Calculations on CdHg3Se2STe in No. 8 with HSE12+SOC yield a calculated energy band gap of 0.4 eV. Calculations on Cd2Zn3Se2Te3 in No. 160 with DFT-LDA (remark: doubtful: the gap is so narrow that the bands may be crossed or inverted) yield a calculated energy band gap of 0.1 eV. Calculations on SrFeCoSi2 in No. 119 (+2.25% (001) biaxial strain) with GGA-PBEsol yield a calculated energy band gap of 0.0 eV. Calculations on Sr4SnPbO8 in No. 12 (with the lattice vectors of Sr4TiSnO8) with r²SCAN yield a calculated energy band gap of 3.1 eV. In the lab, unstrained MgSe (zinc blende, F-43m) shows a band gap of 4.05 eV (300 K). Calculations on MgSe in No. 160 (-1.6% uniaxial strain parallel to [1-100]) with HSE yield a calculated energy band gap of 3.7 eV. With DFT-LDA, we obtain for MgCd3S4 in No. 156 (+1.5% uniaxial strain parallel to [0001]) a calculated energy band gap of 1.3 eV. Calculations on SrLa2O2F4 in No. 139 with DFT-LDA yield a calculated energy band gap of 2.8 eV. Experimentally, TaRh (phase not stated) has a band gap of 0 eV (a metal, no gap). Calculations on TaRh in P4/mmm with rMS-RPBEl yield a calculated energy band gap of 0.0 eV. With MS1, we obtain for InGaAsBi in No. 24 a calculated energy band gap of 0.0 eV. Calculations on Cu2NiSiSe2Te2 in C2 with GGA-PBEsol yield a calculated energy band gap of 0.0 eV. With GGA-PBEsol, we obtain for PtNi5 in P-6m2 (on the lattice of CoNi5) a calculated energy band gap of 0.0 eV. With r²SCAN, we obtain for CrMoAu10 in No. 12 a calculated energy band gap of 0.0 eV. Calculations on Te2SeSO8 in Cm with r²SCAN yield a calculated energy band gap of 3.3 eV. Calculations on CoSn2 in I4/mcm (+1.5% uniaxial strain along [110]) with HSE yield a calculated energy band gap of 0.0 eV. With ωB97X, we obtain for YSO in No. 64 a calculated energy band gap of 7.2 eV. With HSE, we obtain for PdAuIn2 in P-3m1 (-1.5% biaxial strain in the (0001) plane) a calculated energy band gap of 0.0 eV. With DD-RSH-CAM, we obtain for ScGaAl2N4 in Cm (-1% uniaxial strain along [001]) a calculated energy band gap of 4.9 eV. With HSE, we obtain for MgCdHg2Se4 in No. 6 a calculated energy band gap of 1.1 eV. In experiments on Mg3CdTe4 (alloy, F-43m), the band gap is 2.8 eV (film). Calculations on Mg3CdTe4 in No. 215 (-1% uniaxial strain parallel to [111]) with GGA-PBEsol yield a calculated energy band gap of 1.8 eV. Calculations on Cd2MgZn3S2Se4 in No. 1 with r²SCAN yield a calculated energy band gap of 1.9 eV. Calculations on CdZn4Se4Te in No. 160 (-0.8% (11-20) biaxial strain) with M08-HX yield a calculated energy band gap of 3.2 eV. In the lab, unstrained Bi2Se2Te (alloy, R-3m) shows a band gap of 0.25 eV (ARPES at 10-80 K). Calculations on skippenite (Bi2Se2Te) (+0.75% (0001) biaxial strain) with HSE06+D3(BJ) yield a calculated energy band gap of 1.0 eV. With HSE, we obtain for In5N4Sb in No. 160 a calculated energy band gap of 0.0 eV. With HSE, we obtain for LuGaCO in R-3m a calculated energy band gap of 1.6 eV. Calculations on Y2ScInN4 in No. 47 (at 5 GPa) with WC yield a calculated energy band gap of 0.7 eV. Calculations on RuIn3 in P42/mnm with HSE yield a calculated energy band gap of 0.6 eV. Calculations on InAl2S3 in No. 12 with DD-r2SCANH yield a calculated energy band gap of 2.8 eV. With DFT-LDA, we obtain for Cu4Zn2Ge2Se5S3 in P1 (remark: doubtful: the gap is so narrow that the bands may be crossed or inverted) a calculated energy band gap of 0.0 eV. With HSE, we obtain for Cu2In2SO3 in No. 8 a calculated energy band gap of 1.3 eV. Calculations on CaAuAs in No. 187 with HSE yield a calculated energy band gap of 0.0 eV. With HSE, we obtain for NaSc2BiO6 in No. 146 a calculated energy band gap of 3.3 eV. Measurements on unstrained SnS2 (4-layer polytype, P63mc) find a band gap of 2.22 eV (optical absorption). With DFT-LDA, we obtain for 4H-SnS2 (-3.6% [11-20] uniaxial strain, lateral dimensions fixed) a calculated energy band gap of 0.9 eV.